First-principles data

DFT-r2SCAN gives Ti₂V₄CN₅ (P3m1, no. 156) a total magnetic moment per atom of 0.18 μ_B/atom.

DFT-PBEsol predicts that BaSm₂O₃ (P3̄m1, no. 164) (on the lattice of BaLa2O3) has a total magnetic moment per atom of 1.93 μ_B/atom.

DFT-r2SCAN gives VF₄ (P2₁/c, no. 14) a total magnetic moment per atom of 0.20 μ_B/atom.

DFT (LDA) gives MgMnC₂O₆ (R3̄, no. 148) (-0.5% biaxial strain in the (10-10) plane) a total magnetic moment per atom of 0.50 μ_B/atom.

DFT-r2SCAN gives CoPdPt2N (P4/mmm) a total magnetic moment per atom of 0.47 μ_B/atom.

Experiment gives unstrained NbCo2Al (Fm-3m) a saturation moment per atom of 0.3375 μB. DFT-HSE06 predicts that L21 NbCo₂Al (+0.8% biaxial strain in the (001) plane) has a total magnetic moment per atom of 0.53 μ_B/atom.

DFT-PBEsol gives Ti₃RhAl₃Sn₂ (P6̄2m, no. 189) (on the lattice of Sc3RhAl3Sn2) a total magnetic moment per atom of 0.10 μ_B/atom.

DFT-r2SCAN gives RuAu₃ (P6̄m2, no. 187) (remark: doubtful: the run may have ended in a false, metastable or unconverged electronic or spin state) a total magnetic moment per atom of 0.00 μ_B/atom.

DFT-HSE06 gives SrCr₂C₂ (I4/mmm, no. 139) (+1% biaxial strain in the (001) plane) a total magnetic moment per atom of 0.97 μ_B/atom.

DFT-PBEsol predicts that Ni₅Ag (Cmmm, no. 65) (on the lattice of Ni5In) has a total magnetic moment per atom of 0.47 μ_B/atom.

DFT-r2SCAN gives Ni₉CdIn₂ (P3̄m1, no. 164) a total magnetic moment per atom of 0.27 μ_B/atom.

DFT-HSE06 gives FePb (Cmmm, no. 65) a total magnetic moment per atom of 1.49 μ_B/atom.